Computed values

HSE06 hybrid DFT run on Sr2Nb2SiO7 (space group Pmc21) finished: computed least direct gap = 1.82 eV
HSE06 hybrid DFT run on Cu2Zn2Ge3I12 (space group P-1) finished: computed least direct gap = 2.65 eV, computed band gap with spin-orbit coupling = 2.39 eV
HSE06 hybrid DFT run on BaHfSeS2 (space group Pnma) finished: computed least direct gap = 1.78 eV, computed band gap with spin-orbit coupling = 1.64 eV
r2SCAN+rVV10 run on Be2AlSbTe2 (space group P63mc) finished: computed least direct gap = 1.33 eV
HSE06 hybrid DFT run on CuHgSiPS2 (space group C2221) finished: computed least direct gap = 1.85 eV, computed band gap with spin-orbit coupling = 1.83 eV, density = 5.31 g/cm³, energy above competing phases = 51 meV/atom
HSE06 hybrid DFT run on Cd2BeTe3 (space group Cc) finished: computed least direct gap = 2.26 eV
HSE06 hybrid DFT run on Cs3TlPb4O6 (space group P21/m) finished: computed least direct gap = 3.21 eV, computed band gap with spin-orbit coupling = 3.09 eV, density = 6.40 g/cm³, energy above competing phases = 0 meV/atom
HSE06 hybrid DFT run on diarsenic trioxide (As2O3) (space group Cc) finished: computed least direct gap = 5.45 eV, computed band gap with spin-orbit coupling = 5.23 eV; vs expt.: As2O3 (monoclinic, P21/c): band gap = 4.0 eV; As2O3 (phase not stated): band gap = 4.0 eV (approximate value)
r2SCAN+rVV10 run on K12Zn6OTe11 (space group Cm) finished: computed least direct gap = 2.46 eV
HSE06 hybrid DFT run on LiMgBN2 (space group I-4m2) finished: computed least direct gap = 4.70 eV
r2SCAN+U run on Cr2Ti2O7 (space group Pc) finished: computed least direct gap = 2.13 eV
HSE06 hybrid DFT run on monoclinic yttrium(III) oxide (space group C2/m) finished: computed least direct gap = 5.83 eV; vs expt.: Y2O3 (Ia-3): band gap = 5.6 eV (approximate value)
r2SCANh run on AgMg2GaS4 (space group I-42m) finished: computed least direct gap = 3.40 eV, computed band gap with spin-orbit coupling = 3.28 eV, density = 3.33 g/cm³, energy above competing phases = 12 meV/atom
HSE06 hybrid DFT run on MgBe3Se4 (space group Amm2) finished: computed least direct gap = 3.47 eV
HSE06 hybrid DFT run on Cd3TeSeS (space group P63mc) finished: computed least direct gap = 0.92 eV, computed band gap with spin-orbit coupling = 0.62 eV
HSE06 hybrid DFT run on Ge9Si8 (space group R-3m) finished: computed least direct gap = 1.59 eV, density = 3.47 g/cm³
HSE06 hybrid DFT run on K4MgO3 (space group Cc) finished: computed least direct gap = 3.31 eV
HSE06 hybrid DFT run on BaSrTcO5 (space group Pnma) finished: computed least direct gap = 1.29 eV
HSE06 hybrid DFT run on strontium dicarbide (SrC2) (space group P42/mmc) finished: computed least direct gap = 3.16 eV
HSE06 hybrid DFT run on RbThAgPo3 (space group Cmcm) finished: computed least direct gap = 1.58 eV, computed band gap with spin-orbit coupling = 0.86 eV
HSE06 hybrid DFT run on DyGaO3 (space group Pnma) (remark: 4f levels left out) finished: computed least direct gap = 5.80 eV, computed band gap with spin-orbit coupling = 5.78 eV
HSE06 hybrid DFT run on aluminum tetraoxycarbide (Al4CO4) (space group Cc) finished: computed least direct gap = 5.08 eV
HSE06 hybrid DFT run on Rb3Al11O18 (space group C2/m) finished: computed least direct gap = 4.90 eV
HSE06 hybrid DFT run on tetragonal silver monoxide finished: computed least direct gap = 1.13 eV, computed band gap with spin-orbit coupling = 0.92 eV; vs expt.: AgO (P21/c): band gap = 1.0 eV (lower end of a quoted experimental range)
HSE06 hybrid DFT run on PbSn3O8 (space group P-3m1) finished: computed least direct gap = 2.87 eV
r2SCAN meta-GGA run on B10O9N4 (space group P-6) finished: computed least direct gap = 5.18 eV
HSE06 hybrid DFT run on thallium(I) orthovanadate (Tl3VO4) (space group Imm2) finished: computed least direct gap = 3.58 eV, computed band gap with spin-orbit coupling = 3.23 eV
HSE06 hybrid DFT run on GaAl(BO3)2 (space group R-3) finished: computed least direct gap = 7.15 eV, computed band gap with spin-orbit coupling = 7.14 eV
HSE06 hybrid DFT run on cesium permanganate (CsMnO4) (space group Pnma) finished: computed least direct gap = 3.48 eV, computed band gap with spin-orbit coupling = 3.45 eV
HSE06 hybrid DFT run on Na3V(SO4)3 (space group R3c) finished: computed least direct gap = 3.38 eV
HSE06 hybrid DFT run on cesium monoxide (Cs2O) (space group Pnma) finished: computed least direct gap = 2.06 eV, computed band gap with spin-orbit coupling = 1.96 eV; vs expt.: Cs2O (R-3m): smallest direct gap = 2.2 eV (powder, 4.2 K, optical absorption), band gap = 2.0 eV
HSE06 hybrid DFT run on Li4MgGe2Se7 (space group Cc) finished: computed least direct gap = 3.07 eV, computed band gap with spin-orbit coupling = 2.81 eV